DFT results

WC-type tantalum nitride by SCAN → atomic volume 10.7 A^3/atom; vs experimental value: volume = 10.78 Å³/atom (diffraction)
Y6InGaN8 in C2/m, -0.8% uniaxial strain along [010] by DFT-LDA → atomic volume 13.1 A^3/atom
cubic perovskite barium zirconate, started as Pm-3m by DFT (PBEsol) → atomic volume 14.6 A^3/atom; vs experimental value: volume = 14.73 Å³/atom (diffraction)
orthorhombic MgZnO2 in Pmn21, +2% biaxial strain in the (001) plane by DFT (PBEsol) → atomic volume 12.0 A^3/atom
monoclinic TaNb2VO10 in Pm, -2% uniaxial strain along [010] by PET-MAD-S 1.6 (machine-learned potential) → atomic volume 13.4 A^3/atom
orthorhombic NiPdGeSi in Pmn21 by revPBE → atomic volume 14.8 A^3/atom
trigonal ditungsten carbide (W2C) in P-31m by DFT (PBEsol) → atomic volume 12.4 A^3/atom
Zr2AlC MAX phase in P63/mmc, +1% uniaxial strain along [0001] by r2SCAN meta-GGA → atomic volume 17.5 A^3/atom
zinc-blende CuCl in F-43m by DFT (PBEsol) → atomic volume 18.5 A^3/atom; vs experimental value: volume = 19.90 Å³/atom (diffraction)
trigonal Ge2SbGaTe5 in P3m1, -2.4% biaxial strain in the (0001) plane by rev-vdW-DF2 → atomic volume 27.7 A^3/atom
MgPb in Pmma, -1.5% biaxial strain in the (001) plane by EAM (force field) (remark: doubtful: it relaxed to a cell whose proportions differ from the given one's by over 8%) → atomic volume 25.3 A^3/atom
orthorhombic Ga5InAs6 in Pmm2 by GFN1-xTB (tight binding) → atomic volume 24.2 A^3/atom